According to DFT-PBEsol, rock-salt scandium arsenide (Fm-3m) has a ν_VRH of 0.243, a polycrystalline longitudinal elastic wave velocity vl of 5.826 km/s, a shear sound speed (polycrystalline) of 3.395 km/s and a θD from elastic constants of 414.0 K.

Experiment gives PbTe (Fm-3m) a Poisson's ratio of 0.27 (cubic, polycrystal, 293 K, isotropic average from single-crystal data), a longitudinal speed of sound of 2900 m/s (NaCl type), a transverse speed of sound of 1600 m/s (NaCl type) and a Debye temperature of 125 K (cubic, single crystal). At the DFT-PBEsol level, B1 lead telluride shows a ν_VRH of 0.246, a polycrystalline longitudinal elastic wave velocity vl of 3.133 km/s, a shear sound speed (polycrystalline) of 1.818 km/s and a θD from elastic constants of 186.9 K.

When SnSb (rhombohedral, incommensurately modulated superlattice, R-3m) is measured, the Debye temperature is 208 K (calorimetric, specific heat). According to DFT-PBE, rock-salt tin antimonide (Fm-3m) has a ν_VRH of 0.285, a polycrystalline longitudinal elastic wave velocity vl of 3.563 km/s, a shear sound speed (polycrystalline) of 1.954 km/s and a θD from elastic constants of 210.0 K.

At the DFT-PBE level, ordered In0.75Ga0.25P (P-43m) shows a ν_VRH of 0.266, an empirically estimated Vickers hardness of 5.268 GPa, a polycrystalline longitudinal elastic wave velocity vl of 4.947 km/s, a shear sound speed (polycrystalline) of 2.792 km/s and a θD from elastic constants of 316.4 K.

Measurements on InP (F-43m) find a Poisson's ratio of 0.36, a microindentation hardness of 4.1 GPa, a longitudinal speed of sound of 5.13 km/s, a transverse speed of sound of 3.1 km/s (zincblende, 300 K) and a Debye temperature of 420 K (cubic, 300 K). According to DFT-PBE, zinc-blende indium phosphide (F-43m) has a ν_VRH of 0.276, an empirically estimated Vickers hardness of 4.728 GPa, a polycrystalline longitudinal elastic wave velocity vl of 4.700 km/s, a shear sound speed (polycrystalline) of 2.616 km/s and a θD from elastic constants of 291.1 K.

According to r²SCAN+D3(BJ), cubic dicalcium silicide has a ν_VRH of 0.216, a polycrystalline longitudinal elastic wave velocity vl of 6.305 km/s, a shear sound speed (polycrystalline) of 3.796 km/s and a θD from elastic constants of 401.7 K.

According to vdW-DF-cx, elpasolite Rb2NaYF6 has a ν_VRH of 0.245, a polycrystalline longitudinal elastic wave velocity vl of 4.226 km/s, a shear sound speed (polycrystalline) of 2.455 km/s and a θD from elastic constants of 310.4 K.

According to DFT-PBEsol, rock-salt yttrium arsenide has a ν_VRH of 0.233, a polycrystalline longitudinal elastic wave velocity vl of 5.197 km/s, a shear sound speed (polycrystalline) of 3.068 km/s and a θD from elastic constants of 351.9 K.

According to PET-OMat-S (machine-learned potential), ordered Mg2BiBr0.5Cl0.5 (P2/m) has a ν_VRH of 0.316, a polycrystalline longitudinal elastic wave velocity vl of 3.361 km/s, a shear sound speed (polycrystalline) of 1.742 km/s and a θD from elastic constants of 178.8 K.

According to DFT-PBE, cubic cesium lead bromide has a ν_VRH of 0.312, a polycrystalline longitudinal elastic wave velocity vl of 2.570 km/s, a shear sound speed (polycrystalline) of 1.343 km/s and a θD from elastic constants of 127.3 K.

At the DFT-PBEsol level, cubic SnTiO3 (Pm-3m) shows a ν_VRH of 0.292, a polycrystalline longitudinal elastic wave velocity vl of 7.259 km/s, a shear sound speed (polycrystalline) of 3.938 km/s and a θD from elastic constants of 573.5 K.

Measurements on HfC (Fm-3m) find a Poisson's ratio of 0.18 (cubic) and a Debye temperature of 552 K (NaCl type, from elastic constants). According to DFT-PBEsol, NaCl-type hafnium carbide has a ν_VRH of 0.197, a polycrystalline longitudinal elastic wave velocity vl of 6.293 km/s, a shear sound speed (polycrystalline) of 3.867 km/s and a θD from elastic constants of 551.1 K.

At the DFT-PBE level, Ba2LuNbO6 (Fm-3m) shows a ν_VRH of 0.244, a polycrystalline longitudinal elastic wave velocity vl of 6.049 km/s, a shear sound speed (polycrystalline) of 3.519 km/s and a θD from elastic constants of 471.5 K.

Measurements on SrHfO3 (orthorhombic perovskite, Pnma) find a longitudinal speed of sound of 6118 m/s, or 6.118 km/s (ceramic, 298 K, 91% dense, ultrasonic pulse-echo), a transverse speed of sound of 3.531 km/s (ceramic, 298 K, 91% dense, ultrasonic pulse-echo) and a Debye temperature of 490 K (ceramic, from elastic constants, 91% dense, ultrasonic pulse-echo). At the DFT-r2SCAN level, cubic strontium hafnate (Pm-3m) shows a ν_VRH of 0.246, a polycrystalline longitudinal elastic wave velocity vl of 6.588 km/s, a shear sound speed (polycrystalline) of 3.822 km/s and a θD from elastic constants of 525.9 K.

When Sn (Fd-3m) is measured, the Debye temperature is 210 K (gray). When Sn (I41/amd) is measured, the Poisson's ratio is 0.36, the Knoop hardness is 6.8 kgf/mm² (10 g load, mechanically polished) and the transverse speed of sound is 1.67 km/s (polycrystal, 295 K). When Sn (white, I41/amd) is measured, the longitudinal speed of sound is 3.3 km/s (298 K). According to DFT (LDA), alpha-Sn (Fd-3m) has a ν_VRH of 0.281, an empirically estimated Vickers hardness of 3.464 GPa, a polycrystalline longitudinal elastic wave velocity vl of 3.603 km/s, a shear sound speed (polycrystalline) of 1.987 km/s and a θD from elastic constants of 203.7 K.

At the RPBE level, cubic cesium cadmium chloride (Pm-3m) shows a ν_VRH of 0.287, a polycrystalline longitudinal elastic wave velocity vl of 3.296 km/s, a shear sound speed (polycrystalline) of 1.800 km/s and a θD from elastic constants of 187.3 K.

According to DFT-r2SCAN, rubidium hexachloroplumbate (Fm-3m) has a ν_VRH of 0.285, a polycrystalline longitudinal elastic wave velocity vl of 2.581 km/s, a shear sound speed (polycrystalline) of 1.416 km/s and a θD from elastic constants of 151.1 K.

In the lab, TiN (Fm-3m) shows a Poisson's ratio of 0.19 (polycrystal, 298 K), a longitudinal speed of sound of 9.4 km/s (Brillouin scattering), a transverse speed of sound of 5.72 km/s (Brillouin scattering) and a Debye temperature of 636 K (rock-salt (B1)). According to DFT-PBEsol, δ-titanium nitride has a ν_VRH of 0.229, a polycrystalline longitudinal elastic wave velocity vl of 10.13 km/s, a shear sound speed (polycrystalline) of 6.009 km/s and a θD from elastic constants of 942.0 K.

Measurements on ScN (Fm-3m) find a Debye temperature of 721 K. At the DFT-PBE level, rock-salt ScN (Fm-3m) shows a ν_VRH of 0.189, a polycrystalline longitudinal elastic wave velocity vl of 9.842 km/s, a shear sound speed (polycrystalline) of 6.095 km/s and a θD from elastic constants of 888.2 K.

According to DFT-PBEsol, NaCu2 (Fd-3m) has a ν_VRH of 0.272, a polycrystalline longitudinal elastic wave velocity vl of 4.694 km/s, a shear sound speed (polycrystalline) of 2.626 km/s and a θD from elastic constants of 352.8 K.

Measurements on AlN (P63mc) find a Poisson's ratio of 0.25 (ceramic, hot-pressed), a Knoop hardness of 1200 kgf/mm² (ceramic, 100 g load) and a transverse speed of sound of 6360 m/s, or 6.36 km/s. Measurements on AlN (wurtzite, P63mc) find a longitudinal speed of sound of 11354 m/s and a Debye temperature of 1150 K. At the DFT-PBEsol level, AlN (F-43m) shows a ν_VRH of 0.253, an empirically estimated Vickers hardness of 18.05 GPa, a polycrystalline longitudinal elastic wave velocity vl of 10.55 km/s, a shear sound speed (polycrystalline) of 6.069 km/s and a θD from elastic constants of 916.8 K.

At the PW91 level, elpasolite-type Cs2AgInF6 shows a ν_VRH of 0.351, a polycrystalline longitudinal elastic wave velocity vl of 3.376 km/s, a shear sound speed (polycrystalline) of 1.618 km/s and a θD from elastic constants of 201.4 K.

According to DFT-PBEsol, Cs2NaAlCl6 (Fm-3m) has a ν_VRH of 0.255, a polycrystalline longitudinal elastic wave velocity vl of 3.581 km/s, a shear sound speed (polycrystalline) of 2.052 km/s and a θD from elastic constants of 227.6 K.

At the DFT-PBEsol level, cesium sodium indium chloride (Fm-3m) shows a ν_VRH of 0.267, a polycrystalline longitudinal elastic wave velocity vl of 3.290 km/s, a shear sound speed (polycrystalline) of 1.855 km/s and a θD from elastic constants of 200.5 K.

At the DFT-PBE level, cerium monosulfide (Fm-3m) shows a ν_VRH of 0.258, a polycrystalline longitudinal elastic wave velocity vl of 4.950 km/s, a shear sound speed (polycrystalline) of 2.827 km/s and a θD from elastic constants of 328.6 K.

At the optB88-vdW level, half-Heusler TiPdSn (F-43m) shows a ν_VRH of 0.330, a polycrystalline longitudinal elastic wave velocity vl of 4.811 km/s, a shear sound speed (polycrystalline) of 2.425 km/s and a θD from elastic constants of 296.8 K.

In the lab, NiAl (Pm-3m) shows a Poisson's ratio of 0.31 (CsCl type (B2)). At the DFT-PBE level, β-nickel monoaluminide shows a ν_VRH of 0.304, a polycrystalline longitudinal elastic wave velocity vl of 6.596 km/s, a shear sound speed (polycrystalline) of 3.501 km/s and a θD from elastic constants of 507.4 K.

According to DFT-r2SCAN, α-cesium lead iodide has a ν_VRH of 0.298, a polycrystalline longitudinal elastic wave velocity vl of 2.412 km/s, a shear sound speed (polycrystalline) of 1.295 km/s and a θD from elastic constants of 115.9 K.

Measurements on LaAl2 (Fd-3m) find a Debye temperature of 352 K (calorimetric, low-temperature heat capacity). According to DFT-PBEsol, cubic Laves phase LaAl2 (Fd-3m) has a ν_VRH of 0.225, a polycrystalline longitudinal elastic wave velocity vl of 5.271 km/s, a shear sound speed (polycrystalline) of 3.142 km/s and a θD from elastic constants of 370.6 K.

According to DFT-PBEsol, ScGaO3 (Pm-3m) has a ν_VRH of 0.295, a polycrystalline longitudinal elastic wave velocity vl of 7.972 km/s, a shear sound speed (polycrystalline) of 4.299 km/s and a θD from elastic constants of 652.8 K.

As measured, Sb (R-3m) has a Poisson's ratio of 0.33 (293 K). At the DFT-PBE level, Sb (Pm-3m) shows a ν_VRH of 0.297.

In the lab, Si (Fd-3m) shows a Poisson's ratio of 0.28 (298 K), a microindentation hardness of 1100 kgf/mm² (293 K, as cast), a longitudinal speed of sound of 8.43 km/s (approximate), a transverse speed of sound of 5.41 km/s and a Debye temperature of 625 K (approximate value). At the DFT-PBE level, diamond cubic Si (Fd-3m) shows a ν_VRH of 0.204, an empirically estimated Vickers hardness of 9.707 GPa, a polycrystalline longitudinal elastic wave velocity vl of 8.702 km/s, a shear sound speed (polycrystalline) of 5.306 km/s and a θD from elastic constants of 638.3 K.